First-principles data

compound & space group & case & theory & remark & result & experimental value \\
\hline
tetragonal HfO3Sn & I4/m, tetragonal & - & SevenNet-0 (machine-learned potential) & - & min. optical phonon freq. at Γ (imag. as negative) -50.48 cm^-1 & - \\
tetragonal CdO2Zn & P4/mmm, tetragonal & - & rev-vdW-DF2 & - & V/N 12.3 A^3/atom & - \\
Ti2V3Mo3 & Pmm2 & - & PET-OMat-S (machine-learned potential) & - & min. optical phonon freq. at Γ (imag. as negative) 93.25 cm^-1 & - \\
cubic Cl6K2Mo & Fm-3m, cubic & +2.25% biaxial strain parallel to (111), zero out-of-plane strain & DFT-PBEsol & - & DOS within ~0.2 eV of EF 0.579 states/eV per atom; spin polarisation near the Fermi level 100 %; largest atomic spin magnetic moment 1.564 Bohr magnetons; strain energy 1.164 meV atom⁻¹; mean in-plane stress (negative in compression) 0.773 GPa & - \\
cubic BaO3Zr & - & Amm2 symmetry before relaxation & rigid-ion Morse (force field) & - & V/N 14.8 A^3/atom & volume 14.73 Å³/atom (diffraction) \\
Pb3HgMgTe5 & R3m & at 2 GPa & rSCAN & - & theoretical band gap 0.00 eV & - \\
MnFe2Ni9 & P-3m1 & +1.5% uniaxial strain along [11-20] & DFT-PBEsol & - & lattice constant a 4.940 Å; cell length c 6.041 Å; density 8.945 g/cm³; average nearest-neighbor distance 2.460 Å; minimum first-shell distance around Ni 2.457 Å; longest center-to-vertex distance in the Ni coordination polyhedron 2.525 Å & - \\
hexagonal AsBe2BiK2 & P-6m2, hexagonal & - & DFT-PBEsol & - & isotropic shear modulus μ (Hill approximation) 24.81 GPa; Young's modulus (Voigt–Reuss–Hill average) 59.94 GPa; single-crystal elastic constant C11 99.70 GPa; single-crystal elastic constant C12 28.19 GPa; single-crystal elastic constant C13 7.71 GPa & - \\
half-Heusler ScNiBi & F-43m & - & DFT (LDA) & - & theoretical band gap 0.24 eV & - \\
tetragonal CdSe2Sn & P4/mmm, tetragonal & - & MS2 & - & V/N 24.5 A^3/atom & - \\
trigonal Al5As2InSb4 & P3m1, trigonal & - & LAK & - & conduction-band effective mass 0.14 m0 & - \\
Hg2Nb2O7 pyrochlore & - & +0.5% (001) biaxial strain & MACE-MPA-0 (machine-learned potential) & - & V/N 13.8 A^3/atom & - \\
monoclinic Cu4Ni3 & C2/m, monoclinic & ε_[010] = +0.5%, uniaxial & DFT-PBEsol & - & V/N 10.9 A^3/atom & - \\
cubic perovskite AlLaO3 & - & P = 3 GPa & GW (G₀W₀@PBE) & - & theoretical band gap 4.85 eV & AlLaO3 (perovskite, R-3c) at ambient pressure: band gap 5.6 eV \\
orthorhombic Li2O7P2Pd & Imma, orthorhombic & ε_[100] = +2.25%, uniaxial & HSE06@PBE & - & theoretical Eg^dir 2.836 eV & - \\
PbSe & - & nanosheet & DFT-PBEsol & - & valence band maximum below the vacuum level 4.40 eV & - \\
tetragonal Ni2OSe & P4/mmm, tetragonal & P = 5 GPa & LAK & doubtful & V/N 13.3 A^3/atom & - \\
tetragonal O2Zr & - & - & DFT-PBEsol & doubtful & harmonic mean of the directional hole effective masses 1.624 m0 & - \\
trigonal Ca3P2 & P-3m1, trigonal & ε_[11-20] = -2%, uniaxial & DFT (LDA) & - & theoretical Eg^dir 1.802 eV & - \\
trigonal CdHgSSe & P3m1, trigonal & +2% (0001) biaxial strain & DFT (LDA) & - & lattice constant a 4.265 Å; cell length c 6.718 Å; density 6.653 g/cm³; average nearest-neighbor distance 2.560 Å; minimum first-shell distance around Se 2.619 Å; longest center-to-vertex distance in the Se coordination polyhedron 2.630 Å & - \\
monoclinic C3Ge5Si8 & Cm, monoclinic & - & PET-OMat-S (machine-learned potential) & - & min. optical phonon freq. at Γ (imag. as negative) 54.65 cm^-1 & - \\
orthorhombic BaCoOSe & Cmcm, orthorhombic & +1.2% (001) biaxial strain & DFT-PBEsol & - & longest center-to-vertex distance in the Se coordination polyhedron 2.419 Å; relative change in the (001) interplanar spacing -0.331 % & - \\
cubic GaIn3P4 & P-43m, cubic & - & DFT-PBEsol & - & lattice constant a 5.767 Å; density 4.658 g/cm³; average nearest-neighbor distance 2.443 Å; minimum first-shell distance around P 2.387 Å; longest center-to-vertex distance in the P coordination polyhedron 2.536 Å & - \\
rhombohedral BiFe2O6Ti & R3, rhombohedral & +1% (0001) biaxial strain & MACE-MPA-0 (machine-learned potential) & - & V/N 12.3 A^3/atom & - \\